Y3InH4 [P4/mmm, no. 123] / DFT-r2SCAN / resistivity at 300 K: 22.1 μΩ cm
TcRh3 [P63/mmc] / DFT-PBEsol / resistivity at 300 K: 9.9 μΩ cm
ordered Na0.5Li0.5Pd [P-6m2, no. 187] / DFT-PBEsol / resistivity at 300 K: 4.1 μΩ cm
Li2YIn [Fm-3m, no. 225] / DFT-r2SCAN / resistivity at 300 K: 48.9 μΩ cm
CsThAu4 [P6/mmm] / DFT-PBEsol / resistivity at 300 K: 19.2 μΩ cm
CaY2BiPo2 [P-3m1] / DFT-PBEsol / resistivity at 300 K: 30.9 μΩ cm
Ca2LaN2 [P-3m1, no. 164] / DFT-PBEsol / resistivity at 300 K: 22.4 μΩ cm
PdAg2S [Cmcm, no. 63] / DFT-PBEsol / resistivity at 300 K: 40.6 μΩ cm
D022-TiGa3 / DFT-PBEsol / resistivity at 300 K: 11.7 μΩ cm
La2PdPtP2 [P-6m2, no. 187] / DFT-PBEsol / resistivity at 300 K: 49.7 μΩ cm
NaHg2 [P6/mmm, no. 191] / DFT-r2SCAN / resistivity at 300 K: 22.6 μΩ cm
CaAg10P2 [I4/mmm, no. 139] / DFT-r2SCAN / resistivity at 300 K: 11.2 μΩ cm
ullmannite-type PdSbS / DFT-PBEsol / resistivity at 300 K: 53.5 μΩ cm
LuMgNiIn4 [P4/mmm, no. 123] / DFT-r2SCAN / resistivity at 300 K: 11.4 μΩ cm
ScSbTe [P4/nmm, no. 129] / DFT-r2SCAN / resistivity at 300 K: 22.3 μΩ cm
ZrBeSi [P-6m2, no. 187] / DFT-r2SCAN / resistivity at 300 K: 14.0 μΩ cm
SrTl2 [P6_3/mmc, no. 194] / DFT-PBEsol / resistivity at 300 K: 41.5 μΩ cm
Ti2AuN [P63/mmc] / DFT-PBEsol / resistivity at 300 K: 25.9 μΩ cm
Cu5Al [P-62m] / DFT-r2SCAN / resistivity at 300 K: 3.6 μΩ cm
Ba2P [R-3m, no. 166] / DFT-PBEsol / resistivity at 300 K: 27.2 μΩ cm
ThCr2Si2-type BaRh2As2 [I4/mmm, no. 139] / DFT-r2SCAN / resistivity at 300 K: 39.1 μΩ cm
Li3Pd2 [R-3m, no. 166] / DFT-r2SCAN / resistivity at 300 K: 9.2 μΩ cm
ScAuGe [P6_3mc, no. 186] / DFT-PBEsol / resistivity at 300 K: 52.8 μΩ cm [experiment: resistivity = 60 μΩ cm (polycrystal, 300 K)]
Lu2PS [I4_1/amd, no. 141] / DFT-r2SCAN / resistivity at 300 K: 14.6 μΩ cm
RaRu2B2 [I4/mmm, no. 139] / DFT-PBEsol / resistivity at 300 K: 130.2 μΩ cm
Y2PI2 [P-3m1, no. 164] / DFT-r2SCAN / resistivity at 300 K: 36.8 μΩ cm
LiCuAl2 [Fm-3m, no. 225] / DFT-r2SCAN / resistivity at 300 K: 9.0 μΩ cm
MgPdBi [F-43m, no. 216] / DFT-PBEsol / resistivity at 300 K: 10.3 μΩ cm
Pd2CuZn [P4/mmm] / DFT-r2SCAN / resistivity at 300 K: 3.4 μΩ cm
lanthanum hexaboride [Pm-3m, no. 221] / DFT-r2SCAN / resistivity at 300 K: 7.1 μΩ cm [experiment: resistivity = 15 μΩ cm (CaB6 type)]
La2Ni2I [Ama2, no. 40] / DFT-r2SCAN / resistivity at 300 K: 154.7 μΩ cm
YHg3 [P63/mmc] / DFT-r2SCAN / resistivity at 300 K: 26.7 μΩ cm